tetragonal Ca2Bi (space group I4/mmm, tetragonal) by DFT-PBEsol => mean atomic volume 32.1 Å^3/atom; vs experimental value: volume 30.71 Å³/atom (diffraction)
antifluorite Rb2Se (space group Fm-3m, cubic), +2.4% (001) biaxial strain by DFT-PBE => mean atomic volume 45.9 Å^3/atom; vs experimental value: unstrained Rb2Se (Fm-3m): volume 42.97 Å³/atom (diffraction)
hexagonal NbC (space group P-6m2, hexagonal) by PET-OMAD-S (machine-learned potential) => mean atomic volume 11.3 Å^3/atom; vs experimental value: NbC (Fm-3m): volume 11.16 Å³/atom (diffraction)
C (space group Fd-3m) by MEAM (force field) => mean atomic volume 5.6 Å^3/atom; vs experimental value: volume 5.67 Å³/atom (323 K, diffraction)
trigonal BaMg2Sb2 (space group P-3m1, trigonal) by r²SCAN+rVV10 => mean atomic volume 32.2 Å^3/atom; vs experimental value: volume 31.92 Å³/atom (diffraction)
TiRuAgGa (space group I-4m2) by DFT-PBE => mean atomic volume 15.5 Å^3/atom
cubic ReO3, pressurized to 20 GPa by SevenNet-0 (machine-learned potential) => mean atomic volume 12.7 Å^3/atom; vs experimental value: ReO3 (Pm-3m) at ambient pressure: volume 13.02 Å³/atom (diffraction)
tetragonal CdPbS2 (space group P-4m2, tetragonal) by DFT-PBEsol => mean atomic volume 29.5 Å^3/atom